First-principles data

Formula  Space group  Case  Method  Remark  Result  experiment
Fe2CuNi  R-3m, No. 166  -  SevenNet-0 (machine-learned potential)  -  cell volume per atom 11.2 Å3/atom  -
PbSi7C4Ge4  P3m1, No. 156  -  GFN1-xTB (tight binding)  -  DOS within ~0.4 eV of EF 0.301 states/eV per atom  -
MoSSe  P-6m2, No. 187  -  DFT (LDA)  -  cell volume per atom 18.2 Å3/atom  -
RbI  -  sheet  DFT (r2SCAN)  -  E_vac − E_VBM 5.89 eV  -
MnS  P4/nmm  at 2 GPa  DFT (PBE)  -  DOS within ~0.2 eV of EF 0.619 states/eV per atom; average Fermi velocity 2.692 10⁵ m/s; spin polarization around the Fermi energy -18.04 %; highest spin magnetic moment among all atomic sites 1.346 Bohr magnetons; H − H(NiAs-type) -27.71 meV atom⁻¹  MnS (Fm-3m) at ambient pressure: ordered moment 4.54 μB (powder, for Mn, 4.2 K, neutron diffraction)
Fe2CoNiB4  Pm, No. 6  (001) plane strained biaxially by -2%  DFT (PBE)  -  net magnetization 0.19 μ_B/atom  -
MnVAs2  P-3m1, No. 164  -  DFT (PBEsol)  -  net magnetization 0.70 μ_B/atom  -
orthorhombic BaTiO3  -  (001) plane strained biaxially by -1%  HSE03  -  theoretical electronic band gap 3.52 eV  unstrained BaTiO3 (tetragonal, P4mm): band gap 3.2 eV
MnO2  Pa-3, No. 205  spin polarization neglected  DFT (PBE)  -  theoretical electronic band gap 0.00 eV  MnO2 (phase not stated): band gap 0.25 eV
CaTiO2Se  P4/mmm, No. 123  -  DFT (PBE)  -  electron band mass 0.45 m0  -
ScAlNb2O8  C222, No. 21  (010) plane strained biaxially by +2.4%  DFT (LDA)  -  theoretical direct band gap 1.836 eV  -
InSc2N3  P-3m1, No. 164  -  DFT (PBE)  -  formation energy -1.14 eV per atom  -
Mg3ZnTe4  P-43m  +1% biaxial strain in the (111) plane  PET-OMat-S+D3(BJ) (machine-learned potential)  -  cell volume per atom 32.2 Å3/atom  -
ordered Sn0.5Ge0.5O  Cmc21, No. 36  -  HSE06@PBE  -  theoretical direct band gap 3.050 eV  -
NbWAl10  P312, No. 149  (0001) plane strained biaxially by +1%  DFT (PBE)  -  E(ε) − E(0) 2.327 meV atom⁻¹; average in-plane normal stress (+ tensile, − compressive) 2.303 GPa  -
alpha-CaGe2  -  (0001) plane strained biaxially by +2%  DFT (PBEsol)  -  out-of-plane strain normal to (0001) -1.426 %  -
Pb3Se2Te  C2/m, No. 12  (001) plane strained biaxially by -1%  DFT (LDA)  -  theoretical electronic band gap 0.00 eV  -
α-LiGaO2  R-3m  -1.5% uniaxial strain along [0001], other dimensions held  PBE0@PBE  -  theoretical direct band gap 6.644 eV  unstrained LiGaO2 (orthorhombic, Pna21): band gap 5.6 eV
ordered ZnS0.5Se0.5  P-4m2, No. 115  -  CHGNet 0.3.0+D3(BJ) (machine-learned potential)  -  cell volume per atom 21.0 Å3/atom  -
VCoSi  Pnma, No. 62  -  DFT (PBE)  -  DOS within ~0.4 eV of EF 0.788 states/eV per atom  -
GeSi11  P3m1  -  DFT (PBE)  doubtful: it includes the strain energy of another functional's geometry  formation energy 0.02 eV per atom  -
B20 RuGe  P213, No. 198  -  DFT (PBEsol)  -  cell volume per atom 14.1 Å3/atom  -
LuInN2  P4/mmm, No. 123  -  PET-OMAD-S (machine-learned potential)  -  formation energy -0.71 eV per atom  -
NiSO  R3m, No. 160  -  rev-vdW-DF2  -  theoretical electronic band gap 0.00 eV  -